First-principles data

| Formula | Symmetry | Case | Method | Remark | Result | lab value |
|---|---|---|---|---|---|---|
| Cr2Ta2C3 | C2/m | +3% biaxial strain in the (010) plane | DFT-r2SCAN | - | calculated band gap 0.00 eV | - |
| ruthenium(IV) sulfide | P4₂/mnm, tetragonal | - | RPA@r2SCAN | - | formation energy -0.37 eV/atom | RuS2 (Pa-3): formation enthalpy = -48.1 kcal/mol (298 K) |
| InCdCo₄Ge₄ | C2/m, monoclinic | - | PET-OMat-S (machine-learned potential) | - | formation energy -0.02 eV/atom | - |
| K2MgSnS4 | I-42m | - | TM | - | calculated band gap 2.78 eV | - |
| Ru₂La₂SiGe | Imma, orthorhombic | - | HISS | - | density of states within about 0.4 eV of the Fermi level 0.549 states/eV per atom; energy of mixing from LaRuGe and LaRuSi in the P4/nmm structure -0.613 meV/atom | - |
| GaAsSSe₃ | P1, triclinic | on the lattice of GaPSSe3 | DFT-PBEsol | - | lowest optical phonon at the zone centre (negative if imaginary) 43.62 cm⁻¹ | - |
| InAgSr | Imm2, orthorhombic | - | DFT-HSE06 | - | density of states within about 0.2 eV of the Fermi level 0.440 states/eV per atom | - |
| Co3RhFe2Ga2 | Fmmm | - | DFT-PBEsol | - | bulk modulus 208 GPa | - |
| HfPtNi2 | P4/mmm | on the lattice of HfPtPd2 | BEEF-vdW | - | lowest optical phonon at the zone centre (negative if imaginary) 74.21 cm⁻¹ | - |
| tetragonal iron hemiboride | I4/mcm, tetragonal | - | DFT-r2SCAN | - | net magnetic moment 1.54 μB/atom | saturation moment per atom = 1.27 μB (CuAl2 type) |
| PdPt2Sb2 | R-3m | +1% uniaxial strain along [1-100] | DFT-r2SCAN | - | lattice constant a 4.052 Å; lattice constant c 21.24 Å; density 12.31 g/cm³; mean distance to the nearest neighbour 2.655 Å; shortest distance from Pd to its first shell of neighbours 2.786 Å; longest distance from Pd to its first shell of neighbours 2.820 Å | - |
| Ga₂Ag₂CaSr | P3̄m1, trigonal | - | DFT (LDA) | - | density of states within about 0.2 eV of the Fermi level 0.675 states/eV per atom | - |
| Mn3ZnC | Pm-3m | +2.4% biaxial strain in the (110) plane, other dimensions held | DFT-r2SCAN | - | density of states within about 0.2 eV of the Fermi level 0.390 states/eV per atom; spin polarisation near the Fermi level -8.95 %; largest spin moment on one atom 3.351 μB; mean in-plane stress, positive in tension 6.201 GPa | unstrained Mn3ZnC (cubic, Pm-3m): ordered moment = 1.6 μB (for Mn, ferromagnetic cubic phase, between 233 K and 380 K) |
| RhLiNa₂Cl₆ | R3, rhombohedral | - | DFT-PBEsol | - | formation energy -1.39 eV/atom | - |
| SnPb₅S₅Se | P3m1, trigonal | - | PET-MAD-S 1.6 (machine-learned potential) | - | bulk modulus 55 GPa | - |
| SbNS₂F₆ | C2/m, monoclinic | at 1 GPa | r2SCAN+D3(BJ) | - | lattice constant a 9.475 Å; lattice constant b 6.303 Å; lattice constant c 5.203 Å; density 3.355 g/cm³; mean distance to the nearest neighbour 1.772 Å; shortest distance from F to its first shell of neighbours 1.891 Å | SbNS2F6 (C2/m): a = 9.74, b = 6.644, c = 5.334 Å (single crystal, 183.2 K, single-crystal X-ray diffraction, on the paper's own axes) |
| CdZnMg₄Se₆ | P1, triclinic | - | DFT (LDA) | - | calculated band gap 1.79 eV | - |
| Nb4MoAl | P4/mmm | - | DFT-PBEsol | - | volume 16.8 Å³/atom | - |
| cubic BAs | F-43m | -2% uniaxial strain along [001] | DFT-PBEsol | - | volume 13.5 Å³/atom | unstrained BAs (F-43m): volume = 13.63 Å³/atom (diffraction) |
| RhBaGeSi₂ | I4mm, tetragonal | - | DFT-PBEsol | - | bulk modulus 96 GPa | - |
| PbInScBr₆ | P312, trigonal | - | DFT-r2SCAN | - | volume 36.4 Å³/atom | - |
| WPt3 | I4/mmm | - | DFT (LDA) | - | density of states within about 0.2 eV of the Fermi level 0.675 states/eV per atom; mean Fermi velocity 4.334 10⁵ m/s | - |
| RuFeRb₂O₆ | R3m, rhombohedral | - | DFT-r2SCAN | - | formation energy -1.35 eV/atom | - |
| BaSrMg | F-43m | - | HISS | - | density of states within about 0.2 eV of the Fermi level 1.516 states/eV per atom; mean Fermi velocity 2.753 10⁵ m/s | - |
| Al₄GaSb₅ | I4̄m2, tetragonal | - | MACE-MPA-0 (machine-learned potential) | - | bulk modulus 53 GPa | - |
| GaInS₂ | Pmn2₁, orthorhombic | -2.4% uniaxial strain along [010] | DFT-r2SCAN | - | lattice constant a 3.787 Å; lattice constant b 9.893 Å; lattice constant c 4.986 Å; density 4.421 g/cm³; mean distance to the nearest neighbour 2.411 Å; shortest distance from S to its first shell of neighbours 2.315 Å | - |
| ZnHf₄C₂P | P6̄m2, hexagonal | - | DFT-r2SCAN | - | density of states within about 0.2 eV of the Fermi level 0.438 states/eV per atom | - |
| AuCuBa₂O₄ | C2/m, monoclinic | - | SevenNet-l3i5 (machine-learned potential) | - | shear modulus (Hill average) 21.35 GPa; Young's modulus (Hill average) 58.32 GPa; Poisson's ratio (Hill average) 0.366; longitudinal speed of sound in a polycrystal 3.835 km/s; transverse speed of sound in a polycrystal 1.765 km/s; elastic Debye temperature 225.3 K | - |
| IrPdCuAl | F-43m | - | HISS | - | lowest optical phonon at the zone centre (negative if imaginary) 168.3 cm⁻¹ | - |
| RhLaAs | I4₁md, tetragonal | -2.25% biaxial strain in the (001) plane | rVV10 | - | volume 22.5 Å³/atom | unstrained RhLaAs (I41md): volume = 21.84 Å³/atom (diffraction) |
| 33R-carborundum | R3m, rhombohedral | -1.5% biaxial strain in the (0001) plane | DFT-PBEsol | without LO-TO splitting | highest zone-center phonon frequency 960 cm-1 | unstrained SiC (3C (zinc blende), F-43m): highest zone-centre phonon = 797.5 cm⁻¹ (292 K, FTIR reflectance) |
| Rb₄H₄TeSSe₂ | Cm, monoclinic | - | DFT-PBEsol | - | hole mass (harmonic mean over directions) 0.850 m_e; shear modulus (Hill average) 4.47 GPa; Young's modulus (Hill average) 11.87 GPa; Poisson's ratio (Hill average) 0.326; longitudinal speed of sound in a polycrystal 2.331 km/s | - |